Calculated properties

[HSE] Ag2Te2S (C2/m) (remark: doubtful: it includes the strain energy of another functional's geometry): enthalpy of formation = 0.0 eV/atom
[HSE] CuFe4Ta5 (P4/mmm): magnetization M = 0.5 μB/atom
[LAK] AgGaSe2 (AGSe) (P4_2/m), keeping the AgAlSe2 lattice: computed smallest direct gap = 2.734 eV [observed: unstrained AgGaSe2 (I-42d): band gap 1.8 eV (powder, optical band gap)]
[r²SCAN] scheelite-type lutetium orthovanadate (I4_1/a): a-axis lattice constant = 4.983 Å, cell length c = 11.01 Å, density = 7.046 g/cm3, average nearest-neighbor distance = 1.825 Å, minimum first-shell distance around V = 1.729 Å, longest V bond length in the first coordination shell = 1.729 Å [observed: LuVO4 (zircon-type, I41/amd): density 6.266 g/cm³ (single crystal, 296 K, X-ray density, single-crystal X-ray diffraction)]